Simulation summary

[GW (G0W0 from PBE)] aluminium nitride [P6_3/mmc]: calculated direct gap Eg,dir = 3.860 eV; vs measured: AlN (F-43m): smallest direct gap 5.93 eV (film, spectroscopic ellipsometry)